{"formula": "YSc4N5", "sg": "I4/m", "case": "-1% biaxial strain in the (110) plane", "xc": "DFT (r2SCAN)", "calculated E_gap [eV]": 0.4}
{"formula": "MgCu3O4", "sg": "P-43m", "case": "at 12 GPa", "xc": "DFT (PBE)", "calculated E_gap [eV]": 0.0}
{"formula": "Hf5As5O2", "sg": "C2/m", "xc": "DFT (r2SCAN)", "calculated E_gap [eV]": 0.0}
{"formula": "InNa3O2 (indium sodium oxide)", "sg": "Pmmm", "xc": "DFT (PBEsol)", "calculated E_gap [eV]": 0.0}
{"formula": "ZrHfSrBaO6", "sg": "F-43m", "xc": "SCAN", "calculated E_gap [eV]": 4.0}
{"formula": "GaAl3O6 (gallium aluminum oxide)", "sg": "R32", "case": "ordered R32 structure with 50% unlike-atom pairs", "xc": "PBE+D3", "calculated E_gap [eV]": 4.5, "experiment": "GaAl3O6 (alloy, R-3c): band gap = 7.88 eV (film, XPS energy-loss onset)"}
{"formula": "Mo3TlTe3", "sg": "P63/m", "case": "-1.5% uniaxial strain along [11-20]", "xc": "DFT (PBEsol)", "calculated E_gap [eV]": 0.0}
{"formula": "TaVSe5 (tantalum vanadium selenide)", "sg": "I4mm", "case": "at a pressure of 4 GPa", "xc": "PBE+SOC", "calculated E_gap [eV]": 0.0}